Calculated properties

| compound | symmetry | case | lab value | theory | calculated band gap Eg [eV] |
|---|---|---|---|---|---|
| CdIn₂SnO₆ | No. 148 | - | - | B1WC | 2.23 |
| Mg₂RuIn₂Ga | No. 12 | - | - | OFR2 | 0.00 |
| CsRbLiRhBr₆ | No. 156 | (112̄0) biaxial strain, ε∥ = +3%, ε⊥ = 0 | - | PBEsol | 1.47 |
| CsCuC2 | P4/mmm | - | - | QSGW | 4.66 |
| CdAlGaSe₂Te₂ | No. 5 | - | - | PBEsol | 1.41 |
| ilmenite-type MnNiO₃ | No. 148 | -1% isotropic strain within the (0001) plane | MnNiO3 (rhombohedral, R-3): band gap 2.2 eV (nanostructure, UV-visible absorption) | HSE06 | 3.52 |
| HfZrS₃Se | No. 6 | under uniaxial strain of -1% in the [001] direction | - | WC | 0.67 |
| RbCdSbBr₃Cl₃ | No. 1 | under uniaxial strain of -1.6% in the [100] direction | - | BLYP | 3.07 |
| W₂Ru₅Ag | No. 38 | - | - | HSE06 | 0.00 |
| CaLaRhPt | No. 38 | - | - | PBEsol+DMFT | 0.00 |
| TlSbTeO₆ | No. 149 | +1% isotropic strain within the (0001) plane | - | HSE06 | 2.66 |
| NaMoAl2F6 | Fm-3m | on the lattice of NaMoTl2F6 | - | MVS | 1.17 |
| ScPtAs | F-43m | - | - | HSE06 | 0.15 |
| AlBAs₂ | No. 115 | +1.5% isotropic strain within the (001) plane | - | RS-DDH | 1.15 |
| K₂YInO₄ | No. 10 | - | - | MVS | 3.77 |
| Y₃N | No. 167 | - | - | HSE06 | 0.00 |
| PtAg | Fddd | - | - | HSE06 | 0.00 |
| HfPt₂Se₆ | No. 148 | - | - | HSE06+D3(BJ) | 1.02 |
| ZnCdSSe | No. 8 | pressure: 0.5 GPa | Cd0.5Zn0.5S0.5Se0.5 (wurtzite, P63mc): band gap 2.45 eV (film, 300 K, optical transmission) | GW (G0W0 from HSE06) | 2.57 |
| NiCu₄ | No. 87 | - | Cu0.8Ni0.2 (alloy): band gap 0 eV (metallic, no gap) | LDA | 0.00 |
| LuCuAl | No. 194 | - | - | r2SCAN | 0.00 |
| Mn₃HgTe₄ | No. 1 | - | - | HSE06 | 1.94 |
| MgCd₂Zn₅S₈ | No. 156 | - | - | HSE06 | 2.81 |
| N | No. 20 | pressure: 3 GPa | N2 (Pa-3): optical gap 8.5 eV (film, 6 K, VUV absorption) | r2SCAN+D3(BJ) | 7.30 |